* RhNb3S6 (P-1): r²SCAN mean Bader charge (Rh) 0.51 e, mean Bader charge (Nb) 1.66 e, mean Bader charge (S) -0.91 e
* Ag3RhF7 (Cm): r²SCAN states at the Fermi level per eV per atom of its element (Ag 4d) 0.86, states at the Fermi level per eV per atom of its element (Rh 4d) 1.65, states at the Fermi level per eV per atom of its element (F 2p) 0.27
* CaLaY<sub>2</sub> (R-3m): r²SCAN reflectance (450 nm) 63 %, reflectance (550 nm) 61 %, reflectance (633 nm) 63 %, reflectance (650 nm) 63 %
* rhombohedral antimony(III) selenide: r²SCAN+rVV10 shear modulus 22.2 GPa, Young's modulus 55.1 GPa, Poisson ratio 0.24, density 5.87 g/cm³, hydrostatic bulk modulus 32.0 GPa, universal anisotropy index 1.5; vs experimental value: Sb2Se3 (Pnma): bulk modulus = 32.7 GPa (powder, pressure-volume equation of state); Sb2Se3 (orthorhombic, Pnma): density = 5.81 g/cm³
* NbO<sub>5</sub>Ta (Cc): r²SCAN electron mass (at 2° from the normal to the bc plane) 0.49 m_e, electron mass (along b) 1.7 m_e, electron mass (at 2° from c) 4.2 m_e
* ZrNF (R-3m): r²SCAN energy above hull 40 meV/atom, cohesive energy 6.58 eV/atom, density 5.83 g/cm³
* Sc5Al (P4/mmm): r²SCAN net magnetic moment 0.28 μB/atom
* C14H28N2O8 (P-1): r²SCAN+rVV10 mean Bader basin volume (C) 7.4 Å³, mean Bader basin volume (H) 5.2 Å³, mean Bader basin volume (O) 16.7 Å³, mean Bader basin volume (N) 8.7 Å³